Computed values

With LDA, we obtain for tetragonal CdSe3Sn2 in I4/mmm an optical reflectivity at a wavelength of 589 nm of 61.60 %, an optical constant n at 589 nm of 4.322, a k (589 nm) of 4.086, an optical constant n at 193 nm of 1.278 and a k (193 nm) of 1.639.
Calculations on Mn4Pt2CuAg in C222 (+1% biaxial strain in the (001) plane) with PBEsol+DMFT yield a long-time d-shell moment in the paramagnet (maximum over sites) of 3.721 μB and a largest instantaneous d-shell magnetic moment of 3.845 μB.
With r2SCAN0, we obtain for trigonal Br2Cl4Hf3 in P3m1 a calculated direct gap E_g,dir of 2.956 eV.
With r²SCAN, we obtain for tetragonal strontium cobalt tungstate a volume per atom of 12.4 A^3/atom. Experimentally, Sr2CoWO6 (P21/c) has a volume of 12.39 Å³/atom (diffraction).
Calculations on orthorhombic AuCu4Rh in Pmmm (-1.5% biaxial strain in the (001) plane) with PET-OMAD-S (machine-learned potential) yield a strain energy E_s of 3.349 meV per atom and a mean biaxial stress (tension positive) of -2.862 GPa.
Calculations on NiCu10Al3 in P3m1 (at 16 GPa) with WC (remark: doubtful) yield an electronic density of states near the Fermi level (within about 0.4 eV) of 0.384 states/eV per atom.
With HSEsol, we obtain for tetragonal Ba2O6SnTi in P4/mmm (started as Pmm2) a calculated direct gap E_g,dir of 4.387 eV.
With r²SCAN, we obtain for tetragonal AgBi2Pd9 in P4/mmm a calculated energy band gap of 0.00 eV.
With SOGGA, we obtain for triclinic Co2PdSe4 in P1 (Cm order) an electronic density of states near the Fermi level (within about 0.4 eV) of 0.750 states/eV per atom.
With GGA-PBEsol, we obtain for orthorhombic Fe2Ni9Pt in Cmmm (+1.5% uniaxial strain along [001]) a unit cell dimension a of 4.976 Å, a lattice parameter b of 14.92 Å, a c of 3.560 Å, a ρ of 10.49 g/cm^3, a mean nearest-neighbour distance of 2.436 Å and a distance from platinum to the closest atom in its first coordination shell of 2.488 Å.
Calculations on monoclinic Bi5Hg2Pb in Cm with HSE yield a calculated energy band gap of 0.00 eV.
Calculations on monoclinic Ag10Mn in C2/m with GGA-PBEsol yield a net magnetization of 0.38 μB per atom.
Calculations on Co2CrGaO6 in R3 with HSE03 yield a calculated energy band gap of 2.51 eV.
With r²SCAN, we obtain for orthorhombic Mg2N4SiSn in Aem2 (remark: doubtful) a harmonic average of the effective mass of holes over crystal directions of 1.014 m₀.
Calculations on In5BP6 in C2/m (at 10 GPa) with r²SCAN yield an electronic density of states near the Fermi level (within about 0.4 eV) of 0.293 states/eV per atom.
With PET-OMat-S (machine-learned potential), we obtain for rhombohedral AsGa3InSb3 in R3m (-3% uniaxial strain along [11-20]) a strain energy E_s of 6.410 meV per atom and a uniaxial stress (+ tensile, − compressive) of -2.290 GPa.
Calculations on rhombohedral AsGa4In3P6 in R3m (+3% biaxial strain in the (0001) plane) with GGA-PBEsol yield a volume per atom of 23.7 A^3/atom.
Calculations on PuS in P63/mmc (started as NiAs type) with GGA-PBEsol yield a net magnetization of 2.85 μB per atom.
Calculations on orthorhombic BrClSn in Cmmm with r²SCAN yield an electron band mass of 0.30 m₀.
Calculations on tetragonal AuMoZr2 in P4/mmm with GGA-PBEsol yield a lowest optical phonon frequency at Γ (imaginary shown as negative) of 103.2 1/cm.
With HISS, we obtain for monoclinic La8S3Sb2SeY2 in C2/m an electronic density of states near the Fermi level (within about 0.4 eV) of 0.689 states/eV per atom.
With TM, we obtain for 2H-tungsten telluride (at 4 GPa) a strong optical absorption onset E_onset at 10 μm⁻¹ of 1.415 eV, an optical reflectivity at a wavelength of 589 nm of 45.84 %, an optical constant n at 589 nm of 4.772, a k (589 nm) of 1.387, an optical constant n at 193 nm of 1.595 and a k (193 nm) of 2.111.
With mBEEF, we obtain for rhombohedral AlHf2N in R-3m a calculated energy band gap of 0.00 eV.
Calculations on tetragonal Hg2SSe in I4_1/amd with GGA-PBEsol yield a volume per atom of 21.7 A^3/atom.
With GGA-PBEsol, we obtain for hexagonal Ge3Pd2 in P6_3/mmc an electronic density of states near the Fermi level (within about 0.2 eV) of 0.350 states/eV per atom.
Calculations on Mg3WCu12 in P4/mmm with SevenNet-l3i5 (machine-learned potential) yield a lowest optical phonon frequency at Γ (imaginary shown as negative) of 52.67 1/cm.
Calculations on cubic Cl6SiSr in Fm-3m (on the lattice of BaSiCl6) with PBEsol+D3 yield an electron band mass of 0.47 m₀.
Calculations on MgCd2SSe2 in P3m1 with vdW-DF-cx (remark: doubtful: the gap is so narrow that the bands may be inverted) yield a harmonic average of the effective mass of holes over crystal directions of 0.554 m₀.
With GGA-PBEsol, we obtain for BaSrCo4P8 in P4/mmm (at 12 GPa) an electronic density of states near the Fermi level (within about 0.4 eV) of 0.525 states/eV per atom.
With AM05, we obtain for triclinic BiFeO6Tl2 in P1 (spins up-up-down) a net magnetization of 0.17 μB per atom.
With PET-OMat-S (machine-learned potential), we obtain for tetragonal Br2Cl4CsRbRh in I-4m2 a G_VRH of 4.84 GPa, a Hill Young's modulus E_H of 12.48 GPa, a C11 of 17.04 GPa, a C12 of 6.89 GPa, a C13 of 7.54 GPa and a C33 of 11.69 GPa.
With BEEF-vdW, we obtain for orthorhombic Ca2InIrPd in Pnma (remark: doubtful: it includes the strain energy of another functional's geometry) a total energy with respect to the Pmmn configuration with 0% unlike-atom pairs of 15.16 meV per atom.